niobium phosphide (NbP) (space group P63/mmc, no. 194) was studied in r²SCAN, where its K_0 equals 179 GPa. In experiments on NbP (I41md), the bulk modulus is 207 GPa (synchrotron XRD in a diamond anvil cell).
orthorhombic calcium titanium oxide (space group Pnma, no. 62) was studied in r2SCAN+U, where its K_0 equals 190 GPa. In experiments on it, the bulk modulus is 171 GPa (high-pressure diffraction).
Zn(OH)2 (space group P212121) was studied in r²SCAN, where its K_0 equals 46 GPa.
W2Tc3 (space group P42/mnm, no. 136) was studied in r²SCAN, where its K_0 equals 319 GPa.
Mg2Al2Se5 (space group P-3m1, no. 164) was studied in r2SCAN+rVV10, where its K_0 equals 40 GPa.
Within r²SCAN, NiSiTe (space group R-3m, no. 166) is found to have a K_0 of 46 GPa.
Within r²SCAN, GaAl5O9 (space group Cc, no. 9) is found to have a K_0 of 253 GPa.
Within r2SCAN+rVV10, Zn6As3Br2Cl (space group Pbam, no. 55) is found to have a K_0 of 36 GPa.
K2HfTe3 (space group C2/m, no. 12) was studied in r2SCAN+rVV10, where its K_0 equals 28 GPa.
MnV3O7 (space group Pnma, no. 62) was studied in r2SCAN+U, where its K_0 equals 81 GPa.
gadolinium(III) oxide (Gd2O3) (space group R-3c, no. 167) was studied in r²SCAN, where its K_0 equals 137 GPa. Experiment gives Gd2O3 (C-type cubic, Ia-3) a bulk modulus of 188 GPa (B0' fixed at 4).
W4ReSi10 (space group I4/m, no. 87) was studied in r²SCAN, where its K_0 equals 235 GPa.
Within r²SCAN, ScIn3O6 (space group R3, no. 146) is found to have a K_0 of 180 GPa.
Within r2SCAN+rVV10, BaY2Hf4S12 (space group C2/m, no. 12) is found to have a K_0 of 39 GPa.
Within r²SCAN, VCr2C2H (space group P-3m1) is found to have a K_0 of 185 GPa.
IrAlSi (space group Cmce, no. 64) was studied in r²SCAN, where its K_0 equals 176 GPa.
Cs2Sr2HfTi2O8F2 (space group Fmm2, no. 42) was studied in r2SCAN+rVV10, where its K_0 equals 74 GPa.
Within r²SCAN, Hf3ZrO8 (space group C2/c, no. 15) is found to have a K_0 of 193 GPa.
Within r²SCAN, Co2Te3O12 (space group Cmm2) is found to have a K_0 of 152 GPa.
Within r²SCAN, Si39C41 (space group I-4) is found to have a K_0 of 230 GPa.
BaTh(BO3)2 (space group R-3, no. 148) was studied in PBEsol, where its K_0 equals 86 GPa.
CuAu3Al2 (space group Pmn21, no. 31) was studied in LDA, where its K_0 equals 163 GPa.
Within r²SCAN, NiCo3Sn6Te6 (space group R-3, no. 148) is found to have a K_0 of 76 GPa.
Within r2SCAN+rVV10, LaIr (space group Cmcm) is found to have a K_0 of 98 GPa.
Within r²SCAN, Pt6AlPb (space group I4/mmm) is found to have a K_0 of 83 GPa.
Within r2SCAN+D4, GeSeS (space group P21/c) is found to have a K_0 of 16 GPa.
Ag8Ir8O27 (space group R3m, no. 160) was studied in r²SCAN, where its K_0 equals 163 GPa.
WReAl2Ge2 (space group P4mm, no. 99) was studied in LDA, where its K_0 equals 201 GPa.
Within r²SCAN, Ca2CdAs2 (space group Cmc21, no. 36) is found to have a K_0 of 47 GPa.
Within r²SCAN, Cu3Cd2Ga (space group P63/mmc, no. 194) is found to have a K_0 of 112 GPa.
Within r²SCAN, Cu2Au5In (space group I4/mmm, no. 139) is found to have a K_0 of 142 GPa.
Nd2MgNi2 (space group P4/mbm, no. 127) was studied in r²SCAN, where its K_0 equals 65 GPa.